First-principles data

| Crystal | Symmetry | Case | Method | Remark | Result | expt. |
|---|---|---|---|---|---|---|
| S$_8$Sn$_3$Ti | R$\bar{3}$m | - | PBEsol | - | a-axis length 7.324 angstrom; length of lattice vector c 17.22 angstrom | - |
| Pd7Ga3 | C2/m | In substituting for Pd (site 4 of 4), 7.14% In | r²SCAN | - | a-axis length 13.70 angstrom; b-axis lattice constant 4.141 angstrom; length of lattice vector c 5.448 angstrom; mean dopant–neighbour distance over the 13 closest atoms 2.855 angstrom; ΔV$_{atom}$/V$_{atom}$ 1.783 % | - |
| edgarbaileyite (Hg$_6$O$_7$Si$_2$) | - | Cd atom occupying a Hg lattice site (Cd$_{\mathrm{Hg}}$) (site 2 of 2), 16.7% Cd | PBEsol | - | a-axis length 11.96 angstrom; b-axis lattice constant 7.175 angstrom; length of lattice vector c 6.241 angstrom; average distance from the impurity site to its closest neighbour 2.134 angstrom; ΔV$_{atom}$/V$_{atom}$ -1.601 % | - |
| MoNiP | P$\bar{6}$2m | As atom occupying a P lattice site (As$_{\mathrm{P}}$) (3-fold site), 16.7% As | PBEsol | - | a-axis length 5.825 angstrom; length of lattice vector c 3.729 angstrom; mean dopant–neighbour distance over the 3 closest atoms 2.286 angstrom; ΔV$_{atom}$/V$_{atom}$ 1.650 % | - |
| Mn$_2$SSe | R$\bar{3}$m | I atom occupying a Se lattice site (I$_{\mathrm{Se}}$), 1 in 7 | PBEsol | - | a-axis length 3.659 angstrom; length of lattice vector c 17.85 angstrom; mean dopant–neighbour distance over the 6 closest atoms 2.925 angstrom; ΔV$_{atom}$/V$_{atom}$ 0.698 % | - |
| NiAs-type chromium monotelluride | - | Br atom occupying a Te lattice site (Br$_{\mathrm{Te}}$), 16.7% Br | r²SCAN | - | a-axis length 4.120 angstrom; length of lattice vector c 6.501 angstrom; mean dopant–neighbour distance over the 6 closest atoms 2.932 angstrom; ΔV$_{atom}$/V$_{atom}$ 0.617 % | - |
| CdMg$_4$O$_6$Zn | P$\bar{3}$m1 | Al atom occupying a Zn lattice site (Al$_{\mathrm{Zn}}$), 1 in 4 | PBEsol | - | a-axis length 3.037 angstrom; length of lattice vector c 15.09 angstrom; mean dopant–neighbour distance over the 6 closest atoms 1.987 angstrom; ΔV$_{atom}$/V$_{atom}$ 0.363 % | - |
| strontium aluminum niobate | P4/mmm | - | r²SCAN | - | a-axis length 3.932 angstrom; length of lattice vector c 7.792 angstrom; crystallographic density D$_x$ 5.392 g/cm³; average nearest-neighbor distance 2.083 angstrom; average bond length from Nb to its 6 closest atoms 1.962 angstrom | - |
| Mn3In | P-6m2 | - | PBEsol | doubtful | a-axis length 2.818 angstrom; length of lattice vector c 8.097 angstrom; crystallographic density D$_x$ 8.340 g/cm³; average nearest-neighbor distance 2.487 angstrom; average bond length from In to its 12 closest atoms 2.824 angstrom | - |
| GeSi$_6$ | Cm | - | r²SCAN | - | a-axis length 6.698 angstrom; b-axis lattice constant 3.867 angstrom; length of lattice vector c 22.21 angstrom | - |
| Hf$_3$P$_2$ | Pnma | - | PBEsol | - | a-axis length 10.09 angstrom; b-axis lattice constant 3.554 angstrom; length of lattice vector c 9.759 angstrom | a = 10.128, b = 3.571, c = 9.868 Å (293 K, diffraction, on the paper's own axes) |
| AsB$_6$P$_5$ | Cm | Si atom occupying a P lattice site (Si$_{\mathrm{P}}$) (site 5 of 5), 6.67% Si | r²SCAN | - | a-axis length 10.74 angstrom; b-axis lattice constant 3.239 angstrom; length of lattice vector c 9.162 angstrom; mean dopant–neighbour distance over the 4 closest atoms 2.014 angstrom; ΔV$_{atom}$/V$_{atom}$ 0.400 % | - |